Simulation summary

compound & symmetry & method & atomic volume [Å^3/atom] & experiment \\
\hline
Fe₃Mn₃P₄Ti & No. 187 & r²SCAN & 12.2 & - \\
EuAlSiN3 & Cc & r²SCAN & 12.1 & - \\
CdCuH₄O₄ & No. 4 & r²SCAN+rVV10 & 8.7 & - \\
Cr₂Si₂U & No. 139 & r²SCAN & 17.0 & volume = 16.09 Å³/atom (diffraction) \\
Br₃SrTl & No. 63 & r²SCAN+rVV10 & 34.6 & - \\
TlMgBr3 & Pnma & r²SCAN+rVV10 & 28.5 & - \\
FeMnZr & No. 74 & GGA-PBEsol & 13.8 & - \\
NbVSe4 & P2/m & r²SCAN & 22.7 & - \\